orthorhombic MgCu2GeSe4 (Pmn2_1)
functional: HSE06
calculated least direct gap: 1.37 eV

GaCsS2-mC16 (C2/c)
functional: HSE06
calculated least direct gap: 4.31 eV

Li2ZrS3 (C2/c)
functional: HSE06
calculated least direct gap: 2.05 eV

monoclinic lithium scandium pyrophosphate (LiScP2O7) (C2)
functional: HSE06
calculated least direct gap: 7.30 eV

orthorhombic mercury(II) bromide iodide (HgIBr) (Cmc2_1)
functional: HSE06
calculated least direct gap: 2.98 eV
expt.: HgIBr (alloy, Cmc21): band gap = 2.7 eV (approximate absorption edge from UV-vis diffuse reflectance)

monoclinic Sn5Sr13Te18 (Cm)
functional: HSE06
calculated least direct gap: 1.46 eV

Li2CoRhS4 (P-3m1)
functional: HSE06
calculated least direct gap: 2.13 eV

orthorhombic Nb2TiON4 (Cmc2_1)
functional: HSE06
calculated least direct gap: 2.10 eV

Cd2SnO4 (Pbam)
functional: HSE06
calculated least direct gap: 2.10 eV

monoclinic AsP (C2/m)
functional: HSE06
calculated least direct gap: 0.43 eV
expt.: AsP (alloy, Cmce): band gap = 0.23 eV (FTIR absorption)

monoclinic Cu2SbAsS4 (P2_1/c)
functional: HSE06
calculated least direct gap: 1.55 eV

Bi3SbBrCl3 (C2/m)
functional: HSE06
calculated least direct gap: 0.96 eV

Sr3PbS4 (Pm-3m)
functional: HSE06
calculated least direct gap: 1.95 eV
calculated band gap with spin-orbit coupling: 0.79 eV

tetragonal lutetium niobate (LuNbO4) (I4_1/amd)
functional: HSE06
calculated least direct gap: 5.74 eV
density: 6.52 g/cm³
energy above competing phases: 110 meV/atom

monoclinic TiZrSe2S4 (Pm)
functional: HSE06
calculated least direct gap: 1.07 eV

orthorhombic potassium trithiostannate (K2SnS3) (Cmc2_1)
functional: HSE06
calculated least direct gap: 2.39 eV

monoclinic Ge6SiAs4 (Cm)
functional: HSE06
calculated least direct gap: 1.04 eV

rhombohedral SnTiO3 (R-3)
functional: HSE06
calculated least direct gap: 2.99 eV
calculated band gap with spin-orbit coupling: 2.51 eV
density: 4.17 g/cm³
energy above competing phases: 7 meV/atom
expt.: band gap = 1.82 eV (powder, diffuse reflectance)

monoclinic AlNaBrCl3 (Cm)
functional: HSE06
calculated least direct gap: 6.12 eV

monoclinic TiNaRbSe3 (C2/c)
functional: HSE06
calculated least direct gap: 1.75 eV

trigonal cesium sodium bismuth chloride (Cs2NaBiCl6) (P-3m1)
functional: HSE06
calculated least direct gap: 4.85 eV

NO2Br (Pmmn)
functional: HSE06
calculated least direct gap: 3.73 eV

orthorhombic cesium tellurate (Cs2TeO4) (Pnma)
functional: HSE06
calculated least direct gap: 4.99 eV

hexagonal Zr2N2Se (P6_3/mmc)
functional: r2SCAN
calculated least direct gap: 1.86 eV

chalcopyrite lithium aluminum telluride
functional: HSE06
calculated least direct gap: 3.08 eV
calculated band gap with spin-orbit coupling: 2.84 eV

monoclinic lead tungstate (PbWO4) (P2/c)
functional: HSE06
calculated least direct gap: 3.80 eV
density: 8.11 g/cm³
energy above competing phases: 28 meV/atom
expt.: PbWO4 (I41/a): density = 8.29 g/cm³ (single crystal); PbWO4 (scheelite, I41/a): band gap = 3.9 eV

BPS4 (I222)
functional: HSE06
calculated least direct gap: 3.50 eV
expt.: BPS4 (alloy, Ibam): band gap = 3.3 eV (UV-vis-NIR spectroscopy)

TiGeO4 (I-4m2)
functional: r2SCAN
calculated least direct gap: 3.05 eV

monoclinic AgC2O2 (C2/m)
functional: r2SCAN
calculated least direct gap: 2.03 eV

monoclinic Sn2Rb2O3 (C2/c)
functional: HSE06
calculated least direct gap: 1.74 eV

orthorhombic Ti2LaRbO6 (Amm2)
functional: HSE06
calculated least direct gap: 3.98 eV

rhombohedral Nb3K3RbSbO12 (R-3m)
functional: HSE06
calculated least direct gap: 4.93 eV
calculated band gap with spin-orbit coupling: 4.85 eV